First-principles data

SrBi2F8 (R-3m) by PBE0 → formation energy from the elements -2.85 eV/atom
Sc₂Zr₂O₇ (Cm, monoclinic) by HSE06 → computed bandgap 5.28 eV
Rb₂Mn₃Te₄ (Ibam, orthorhombic) by PBE → D_calc 4.68 g cm⁻³, energy above the convex hull of competing phases -64 meV atom⁻¹, atomization energy per atom 3.12 eV/atom
TiVSi (Pnma, orthorhombic) by r²SCAN → magnetic moment per atom 0.00 Bohr magnetons per atom
Ba₂PtO₂F₂ (I4/mmm, tetragonal) by the learned potential PET-MAD, at its own relaxed structure and not DFT's → volume per atom (ML potential) 17.49 Å³ per atom, ML-potential formation energy E_form -2.691 eV/atom, energy relative to competing phases (MLIP) 196 meV atom⁻¹
LiBe₂(BO₃)F₂ (C2, monoclinic) by r²SCAN → D_calc 2.25 g cm⁻³, energy above the convex hull of competing phases 80 meV atom⁻¹, atomization energy per atom 5.81 eV/atom
Y6NiZn2 (Immm) by r²SCAN → formation energy from the elements -0.25 eV/atom
hafnium dioxide (Pmn2₁, orthorhombic) by PBE0 → volume 11.1 Å³ per atom [lab value: HfO2 (P21/c): volume 11.53 Å³/atom (diffraction)]
BaBeTiO₄ (Cm, monoclinic) by HSE06 → computed bandgap 5.83 eV
NaSrBi (P6̄2m, hexagonal) by r2SCAN+rVV10 → D_calc 5.36 g cm⁻³, energy above the convex hull of competing phases -82 meV atom⁻¹, atomization energy per atom 2.79 eV/atom
CoFe₃O₆ (Cm, monoclinic) by r2SCAN+U → D_calc 4.89 g cm⁻³
Tl₄GeS₄ (Cc, monoclinic) by r2SCAN+rVV10 → volume 27.3 Å³ per atom [lab value: volume 27.51 Å³/atom (diffraction)]